{"compound": "low cristobalite (SiO₂)", "method": "PBE", "calculated direct band gap [eV]": 5.504, "experiment": "SiO2 (P42/mnm): optical gap = 8.75 eV (single crystal, 290 K, optical absorption threshold)"}
{"compound": "HgGaS2", "space_group": "P-6m2", "method": "HSE06", "calculated direct band gap [eV]": 0.482}
{"compound": "YNbO₄", "space_group": "P2₁/c", "system": "(100)-plane biaxial strain: -1.5%", "method": "LDA", "calculated direct band gap [eV]": 2.167, "experiment": "unstrained YNbO4 (C2/c): band gap = 4.4 eV (transmittance)"}
{"compound": "zincblende BaS", "method": "vdW-DF-cx", "calculated direct band gap [eV]": 3.612, "experiment": "BaS (NaCl structure, Fm-3m): smallest direct gap = 3.94 eV (2 K, at X)"}
{"compound": "In₂O₃", "space_group": "C2/m", "method": "PBE", "calculated direct band gap [eV]": 1.021, "experiment": "In2O3 (cubic, Ia-3): band gap = 2.8 eV (direct)"}
{"compound": "zincblende AlP", "system": "uniaxial [110] strain of +1.6%", "method": "B3LYP", "calculated direct band gap [eV]": 4.539, "experiment": "unstrained AlP (F-43m): smallest direct gap = 3.62 eV"}
{"compound": "TiSn₃S₇Se", "space_group": "P3m1", "method": "LDA", "remark": "doubtful: the gap is so narrow that the bands may be crossed or inverted", "calculated direct band gap [eV]": 0.198}
{"compound": "TlAlPAs", "space_group": "R3m", "method": "HSE06@PBE", "calculated direct band gap [eV]": 0.783}
{"compound": "Bi₅SbTe₉", "system": "atomically thin sheet, under an in-plane biaxial strain of -0.5%", "method": "PBEsol", "calculated direct band gap [eV]": 1.171}
{"compound": "Pb2SSe", "space_group": "R-3m", "system": "at 1.5 GPa", "method": "PBEsol", "remark": "doubtful: the gap is so narrow that the bands may be crossed or inverted", "calculated direct band gap [eV]": 0.092, "experiment": "PbS0.5Se0.5 (alloy, Fm-3m) at ambient pressure: band gap = 0.33 eV (300 K)"}
{"compound": "ordered LiCl₀.₂Br₀.₈", "space_group": "I4/mmm", "method": "HSE06", "calculated direct band gap [eV]": 6.319}
{"compound": "ordered In₀.₂₅Ga₀.₇₅Te", "space_group": "P3m1", "system": "uniaxial [11̄00] strain of +1%", "method": "HSE06@PBE", "calculated direct band gap [eV]": 0.714}
{"compound": "ordered GaP₀.₄As₀.₆", "space_group": "Imm2", "system": "uniaxial [010] strain of -2%", "method": "PBEsol", "calculated direct band gap [eV]": 0.917, "experiment": "unstrained GaP0.4As0.6 (alloy, F-43m): band gap = 1.91 eV (300 K)"}
{"compound": "RbKCa₂F₆", "space_group": "Fm3̄m", "method": "HSE06@PBE", "calculated direct band gap [eV]": 8.565}
{"compound": "CuAu-ordered GaAlN2", "space_group": "P-4m2", "method": "r²SCAN", "calculated direct band gap [eV]": 3.493}
{"compound": "SnWO5", "space_group": "Cc", "system": "at 4 GPa", "method": "LDA", "calculated direct band gap [eV]": 1.599}
{"compound": "3C-SiC", "system": "(001)-plane biaxial strain: +1%", "method": "RPBE", "calculated direct band gap [eV]": 4.744, "experiment": "unstrained SiC (3C, F-43m): smallest direct gap = 6.0 eV (298 K)"}
{"compound": "BaH₂", "space_group": "Pnma", "method": "LDA", "calculated direct band gap [eV]": 3.071}
{"compound": "BaSrZr₂O₆", "space_group": "R3m", "system": "(0001)-plane biaxial strain: +1.5%", "method": "HSE06@PBE", "calculated direct band gap [eV]": 5.011}
{"compound": "Sr₂ScNbO₆", "space_group": "P4/mmm", "method": "PBE0", "calculated direct band gap [eV]": 2.875}
{"compound": "BaSr₂P₂O₈", "space_group": "R3̄m", "system": "(0001)-plane biaxial strain: +4.5%", "method": "r²SCAN", "calculated direct band gap [eV]": 5.802}
{"compound": "wurtzite CdS", "space_group": "P63mc", "method": "GW (G₀W₀@PBE)", "calculated direct band gap [eV]": 2.220, "experiment": "band gap = 2.4 eV (greenockite)"}
{"compound": "TiSi₃C₄", "space_group": "P3m1", "method": "GFN1-xTB (tight binding)", "calculated direct band gap [eV]": 0.841}
{"compound": "GeSi₂", "space_group": "C2/m", "system": "(001)-plane biaxial strain: +3%", "method": "HSE06", "calculated direct band gap [eV]": 1.498}